Computed values

Calculations on CdZrZn$_{2}$ (#123) (with the lattice vectors of MgZrZn$_{2}$) with DFT (r2SCAN) yield a minimum optical phonon frequency ω$_{min}$ at the Γ point (imaginary modes negative) of 96.95 1/cm. Calculations on InAl$_{2}$P$_{2}$As (#119) with PET-OMat-S (machine-learned potential) yield a volume of 23.5 A^3/atom. With DFT (PBEsol), we obtain for BaTa$_{2}$O$_{6}$ (barium metatantalate) (#123) a minimum optical phonon frequency ω$_{min}$ at the Γ point (imaginary modes negative) of 67.60 1/cm. In the lab, unstrained PbO (P4/nmm) shows a volume of 19.64 Å³/atom (2 K, diffraction). With rVV10, we obtain for litharge (lead(II) oxide) (biaxially strained by +1.5% in the (110) plane) a volume of 21.3 A^3/atom. With hybrid DFT (HSE06), we obtain for Y$_{2}$RuP (#38) a volume of 20.7 A^3/atom. With DFT (PBEsol), we obtain for CdHe2HfF6 (Fm-3m) (on the lattice of CdHe2TiF6) an ε$_{s}$ of 7.3. Calculations on Mg2HfZn6 (P6/mmm) with DFT (PBEsol) yield an elastic stiffness constant C$_{33}$ of 125.0 GPa, an elastic stiffness constant C$_{44}$ of 31.42 GPa, an isotropic Poisson ratio (VRH) of 0.288, a polycrystalline longitudinal sound velocity of 4.408 km/s, a transverse wave speed c$_{T}$ in a polycrystalline solid of 2.407 km/s and a Debye temperature from elastic constants of 316.1 K. Calculations on Na$_{2}$CdSnSe$_{2}$S$_{2}$ (#5) with r²SCAN+D3(BJ) yield a directionally averaged hole effective mass (harmonic mean) of 0.653 m_e. Calculations on NiPtAl2 (P4/mmm) with hybrid DFT (HSE06) yield an electronic DOS in a window of about ±0.2 eV centered on the Fermi energy of 0.321 states/eV per atom and a mean Fermi velocity ⟨v$_{F}$⟩ of 8.561 10⁵ m/s. Calculations on Tl$_{2}$Ga$_{2}$S$_{3}$Se (#160) with HISS yield a calculated E$_{g}$ (direct) of 1.088 eV. Calculations on B1 niobium monocarbide (biaxially strained by +2% in the (110) plane) with MEAM (force field) yield a strain energy per atom of 17.28 meV per atom and an average of the two in-plane principal stresses (tension taken as positive) of 11.34 GPa. With hybrid DFT (HSE06), we obtain for MnRhPtGa (#216) an electronic DOS in a window of about ±0.2 eV centered on the Fermi energy of 0.205 states/eV per atom, a spin polarisation near the Fermi level of 65.22 % and a largest local magnetic moment (spin contribution) of 4.254 μ_B. With hybrid DFT (HSE06), we obtain for SbNO (I212121) a calculated E$_{g}$ (direct) of 2.912 eV. Calculations on GaAl$_{4}$As$_{4}$P (#119) with GW (G0W0 from HSE06) yield a calculated E$_{g}$ of 1.91 eV. With RPA@r²SCAN, we obtain for Si$_{2}$GeO$_{6}$ (#8) an alloy formation enthalpy from the C2/m parent compounds GeO$_{2}$ and SiO$_{2}$ of 22.19 meV per atom. With HSE06+D3, we obtain for epsilon-indium monoselenide (uniaxially strained by +0.5% along [11$\bar{2}$0]) a volume of 30.1 A^3/atom. In the lab, unstrained Ag2ZnSiS4 (Pc) shows an optical gap of 3.28 eV. Calculations on wurtz-kesterite Ag$_{2}$ZnSiS$_{4}$ (+3% (010) biaxial strain, out-of-plane dimension fixed) with DFT (PBEsol) yield a calculated E$_{g}$ (direct) of 1.519 eV. With DFT (PBEsol), we obtain for Ba$_{4}$SiGeS$_{4}$Se$_{4}$ (#6) (uniaxially strained by -0.75% along [010]) a volume of 27.8 A^3/atom. With DFT (PBEsol), we obtain for RhPdZnAl (#99) (+3% strain along the [110] axis, no transverse cell relaxation) an electronic DOS in a window of about ±0.2 eV centered on the Fermi energy of 0.300 states/eV per atom, a mean Fermi velocity ⟨v$_{F}$⟩ of 6.041 10⁵ m/s, a strain energy per atom of 11.16 meV per atom and a uniaxial stress (+ tensile, − compressive) of 8.457 GPa. With DFT (r2SCAN), we obtain for ScZn2 (P6/mmm) (remark: without LO-TO splitting) a highest phonon wavenumber at q = 0 (without LO–TO splitting) of 225 1/cm. Calculations on AgCuSi (#187) with hybrid DFT (HSE06) yield a formation energy of 0.21 eV atom⁻¹. With DFT (r2SCAN), we obtain for Ba2GaAl7 (P-4m2) a volume of 23.5 A^3/atom. With DFT (r2SCAN), we obtain for BeAg2SiTe4 (I-4) a minimum optical phonon frequency ω$_{min}$ at the Γ point (imaginary modes negative) of 31.95 1/cm, an isotropic average of the lattice thermal conductivity tensor at room temperature of 1.708 W/(m·K), a 300 K lattice thermal conductivity (LTC) transverse to the c axis of 1.778 W/(m·K), a c-axis lattice thermal conductivity at room temperature of 1.569 W/(m·K) and an isotopically pure lattice thermal conductivity κ$_{pure}$ at room temperature, averaged over x, y and z of 1.720 W/(m·K). Calculations on Hf$_{4}$Nb$_{4}$NiPd$_{3}$ (#107) with hybrid DFT (HSE06) (remark: doubtful: it includes the strain energy of another functional's geometry) yield a formation energy of -0.42 eV atom⁻¹. With DFT (PBEsol), we obtain for Hf2InN (R3m) a Debye temperature from elastic constants of 360.6 K. Calculations on Tl$_{3}$H$_{2}$F (#139) with DD-r²SCANH yield a calculated E$_{g}$ of 1.06 eV. With DFT (r2SCAN), we obtain for In$_{6}$WO$_{12}$ (#148) (uniaxially strained by -1.2% along [0001]) an ε$_{s}$ of 36.0. Calculations on RaAuSeF (#129) with DFT (PBEsol) (remark: doubtful: the gap is so narrow that the bands may be inverted) yield a directionally averaged hole effective mass (harmonic mean) of 0.234 m_e. With hybrid DFT (HSE06), we obtain for YZrNi$_{4}$Al$_{2}$ (#187) an electronic DOS in a window of about ±0.2 eV centered on the Fermi energy of 0.568 states/eV per atom, a Voigt–Reuss–Hill shear modulus of 48.18 GPa, a Young's modulus (Voigt–Reuss–Hill average) of 128.0 GPa, an elastic stiffness constant C$_{11}$ of 213.2 GPa, an elastic stiffness constant C$_{12}$ of 98.61 GPa and an elastic stiffness constant C$_{13}$ of 81.28 GPa. With PET-OMat-S (machine-learned potential), we obtain for InGa$_{4}$Al$_{2}$As$_{7}$ (#160) a minimum optical phonon frequency ω$_{min}$ at the Γ point (imaginary modes negative) of 31.65 1/cm, an isotropic average of the lattice thermal conductivity tensor at room temperature of 16.18 W/(m·K), a 300 K lattice thermal conductivity (LTC) transverse to the c axis of 18.96 W/(m·K), a c-axis lattice thermal conductivity at room temperature of 10.64 W/(m·K) and an isotopically pure lattice thermal conductivity κ$_{pure}$ at room temperature, averaged over x, y and z of 16.33 W/(m·K). Calculations on PbBiVO$_{5}$ (#2) (uniaxially strained by -0.5% along [001]) with hybrid DFT (HSE06) yield a calculated E$_{g}$ of 3.97 eV. Calculations on Mg$_{2}$CdZn$_{2}$Se$_{5}$ (#119) with hybrid DFT (HSE06) yield an incompressibility of 54 GPa.